Simulation summary

r²SCAN+D3(BJ)-ATM predicts that the ordered Sc₀.₇₅In₀.₂₅N (110) surface (space group P4/mmm, no. 123) (9.1 Å thick layer) has a calculated smallest direct gap of 1.428 eV. r2SCAN predicts that a neutral Se-on-Te antisite (Se_{Te}) (next to 3 Cd and 1 Zn) in Cd₅ZnSe₃Te₃ (space group Cm, no. 8) (36-site supercell) has a mean outward shift of the defect site's first shell of neighbours of -0.133 Å and a largest shift of a host atom of 0.153 Å. PBE gives hexagonal WN (space group P6̄m2, no. 187) a density of states within about 0.2 eV of the Fermi level of 0.476 states/eV per atom and a mean Fermi velocity of 7.440 10⁵ m/s. PBE gives the TaNbAsP (010) surface (space group Imm2, no. 44) (5.1 Å thick layer) a mean distance to the nearest neighbour of 2.520 Å, a distance between the film's outermost nuclei of 3.417 Å and a shortest distance between two atoms of 2.463 Å. HSE06@PBE predicts that the (110) surface of LiSi2N3 (space group Cmc21) (9.1 Å film) has a calculated band gap of 5.00 eV. In experiments on bulk LiSi2N3 (Cmc21), the band gap is 6.4 eV (powder). PBEsol predicts that the LaAu (010) surface (space group Cmcm, no. 63) (11.4 Å thick layer) has a mean distance to the nearest neighbour of 3.086 Å, a distance between the film's outermost nuclei of 8.694 Å and a shortest distance between two atoms of 3.028 Å. PBEsol gives InP (space group P4/nmm) a volume of 21.2 Å³ per atom. When InP (F-43m) is measured, the volume is 25.41 Å³/atom (diffraction). PET-OMat-S (machine-learned potential) predicts that hexagonal CsMgCl₃ (space group P6₃/mmc, no. 194) has a volume of 30.2 Å³ per atom. r2SCAN gives PbSrHf₂O₆ (space group P4/mmm, no. 123) a volume of 13.9 Å³ per atom. SevenNet-0 (machine-learned potential) predicts that Ga₂AlP₂As (space group P3m1, no. 156) has a formation energy of -0.48 eV per atom. LDA gives the Fe₄Co (100) surface (space group C2/m, no. 12) (10.4 Å thick layer) (remark: doubtful) a density of states within about 0.2 eV of the Fermi level of 1.883 states/eV per atom. PBE gives TiSiC₂ (space group P3m1, no. 156) (remark: doubtful) an electron effective mass of 0.68 electron masses. PW91 gives ordered Ta₀.₅Nb₀.₅N (space group Cm, no. 8) a density of states within about 0.4 eV of the Fermi level of 0.092 states/eV per atom. PBE predicts that a thin (010)-oriented layer of Sc₂Pt₃Si₂ (thickness: approx. 9 Å) has a work function of 3.75 eV. PBE gives Co₂NiSi₆ (space group Immm, no. 71) a density of states within about 0.2 eV of the Fermi level of 0.246 states/eV per atom. SCAN predicts that a neutral missing Ge atom (v_{Ge}) (site 6 of 7) in ordered Sn₀.₂Ge₀.₇Si₀.₁ (space group Cm, no. 8) (vs. pure elements, 30 atoms/cell) (remark: doubtful: it includes the strain energy of another functional's geometry) has a formation energy of 2.85 eV. PBEsol predicts that Cd₃Zn₂S₃TeSe (space group P1, no. 1) (remark: doubtful) has a hole mass (harmonic mean over directions) of 0.234 m_e. r2SCAN predicts that the (001) surface of alpha-cristobalite GeO2 (space group P41212) (7.2 Å film) has a mean distance to the nearest neighbour of 1.710 Å, a distance between the film's outermost nuclei of 6.351 Å and a shortest distance between two atoms of 1.628 Å. PBE gives Sc₂Sb₂Se₃Te₃ (space group Pm, no. 6) a mean distance from Sc to its 6 nearest neighbours of 2.869 Å. PBE gives the BiCu (112̄0) surface (space group P6₃/mmc, no. 194) (11.1 Å thick layer) a calculated band gap of 0.00 eV. In the lab, bulk BiCu (NiAs type, P63/mmc) shows a band gap of 0 eV (a metal, no gap). LDA gives a neutral missing Te atom (v_{Te}) (3-fold site) in MnBi₂Te₄ (space group R3̄m, no. 166) (+3% biaxial strain in the (0001) plane, 28-atom supercell) a net spin moment of the cell of 20 μB and a largest spin moment on one atom of 4.660 μB. PBEsol predicts that CdPbSeTe (space group P3m1, no. 156) has a lattice constant a of 4.623 Å, a lattice constant c of 7.866 Å, a density of 6.000 g/cm³, a mean distance to the nearest neighbour of 2.749 Å and a shortest distance between two atoms of 2.649 Å. PBE+D3(BJ) gives a neutral missing S atom (v_{S}) in 2H-WS₂ (W-rich chemical potentials, 24 atoms per supercell, biaxial ε∥ = +2% in (0001)) a formation energy of 2.33 eV. PBE gives Rb substituting for Ba in Ba2ZrTiO6 (space group Fm-3m) (1 in 8) a lattice constant a of 8.263 Å, a mean distance from the doped site to its 12 nearest neighbours of 2.968 Å and a change in volume per atom of 0.087 %. SevenNet-l3i5 (machine-learned potential) gives ordered ZnS₀.₈Te₀.₂ (space group I4̄m2, no. 119) (remark: without LO-TO splitting) a highest zone-center phonon of 295 cm⁻¹. rSCAN gives the neutral H interstitial (Hᵢ) in RhPt (space group R3̄m, no. 166) (in the platinum-rich limit, using a cell of 32 atoms) (remark: doubtful: it includes the strain energy of another functional's geometry) a formation energy of 0.46 eV. LDA gives KNbO₃ (space group Pm, no. 6) (+2.25% biaxial strain in the (001) plane) (remark: doubtful) a lattice constant a of 3.889 Å. In experiments on KNbO3 (Pm), a = 4.05, b = 3.992, c = 4.021 Å (nanostructure, on the paper's own axes). MACE-MPA-0 (machine-learned potential) predicts that BaSr₂Ti₃O₉ (space group P3̄m1, no. 164) has a formation energy of -3.27 eV per atom. PBE+D3(BJ) gives a neutral S-on-Se antisite (S_{Se}) (site 3 of 3) in ordered HfS₀.₅Se₁.₅ (space group P3m1, no. 156) (vs. pure elements, 24 atoms/cell) a formation energy of -0.55 eV. PBEsol gives CuAl2-type Fe₂B a magnetic moment of 1.12 μB per atom. Measurements on it find a saturation moment per atom of 1.27 μB (CuAl2 type). PBE predicts that CuGaSeS (space group P4/mmm) (remark: doubtful: it includes the strain energy of another functional's geometry) has an energy of mixing from CuGaSe2 and CuGaS2 in the P4/mmm structure of 2.346 meV/atom. PBE+D3(BJ) gives Zn₆P₃BrCl₂ (space group P31m, no. 157) a volume of 22.6 Å³ per atom.